{"compound": "CeRh3", "space_group": "Pm-3m", "method": "BLYP", "lattice parameter a [Å]": 4.146, "observed": "a = 4.037 Å (Cu3Au type)"}
{"compound": "Ge", "method": "rVV10", "lattice parameter a [Å]": 5.809, "observed": "a = 5.66 Å"}